crystal; space group; case; expt.; functional; remark; result
rocksalt ScSe; Fm-3m; (110)-plane biaxial strain: +0.75%; unstrained ScSe (Fm-3m): volume = 20.09 Å³/atom (diffraction); r²SCAN-L; -; volume 20.5 Å³/atom
Pd4Se3S5; P3m1; -; -; sX-LDA; -; calculated band gap 0.00 eV
BaIr2Si2; I4/mmm; -; -; DFT (PBEsol); -; calculated band gap 0.00 eV
HfSeH2; R3m; (0001)-plane biaxial strain: -2.25%; -; MACE-MPA-0 (machine-learned potential); without LO-TO splitting; highest zone-center phonon 1293 cm-1
Ta2NbCN2; Ama2; -; -; r2SCAN meta-GGA; -; formation energy -1.03 eV/atom
Th4N4Br3Cl; I4mm; -; -; r2SCAN meta-GGA; -; "density 8.171 g/cm³; mean distance to the nearest neighbour 2.668 Å; lattice constant a 5.780 Å; lattice constant c 15.32 Å; mean distance from Cl to its 13 nearest neighbours 3.441 Å; mean distance from Br to its 13 nearest neighbours 3.477 Å"
PtAgCu2; Cmmm; -; -; DFT (PBEsol); -; "Poisson's ratio (Hill average) 0.357; longitudinal speed of sound in a polycrystal 4.452 km/s; transverse speed of sound in a polycrystal 2.101 km/s; elastic Debye temperature 295.4 K"
B3 MgO; -; -; MgO (Fm-3m): volume = 9.34 Å³/atom (296 K, diffraction); r2SCAN meta-GGA; -; volume 11.8 Å³/atom
TiRhP; P-62m; -; -; revTPSS; -; density of states within about 0.2 eV of the Fermi level 0.530 states/eV per atom
GaAlBP3; Imm2; -; -; PBEsol+D3(BJ)-ATM; -; electron effective mass 0.33 m_e
Ag2ScBSe4; I-4; -; -; HSE06 hybrid DFT; -; calculated band gap 2.36 eV
Fr2MoOI5; I4mm; -3% uniaxial deformation along [110]; -; HSE06 hybrid DFT; not the ground state; calculated band gap 1.63 eV
NbN; I4_1md; (001)-plane biaxial strain: +1.2%; unstrained NbN (Fm-3m): volume = 10.52 Å³/atom (diffraction); DFT (PBEsol); -; volume 10.8 Å³/atom
InGaAs2; I-42d; -; Ga0.5In0.5As (alloy): band gap = 0.8 eV (polycrystal, 100 K, direct, n = 5e16 to 2.5e18 cm-3, photoconductivity); HSE06 hybrid DFT; -; calculated band gap 0.76 eV
TaMoN2; Pmma; -; -; DFT (PBEsol); -; volume 10.2 Å³/atom
MnP-type PdSi; Pnma; (100)-plane biaxial strain: -1.2%; -; HSE06 hybrid DFT; without LO-TO splitting; highest zone-center phonon 396 cm-1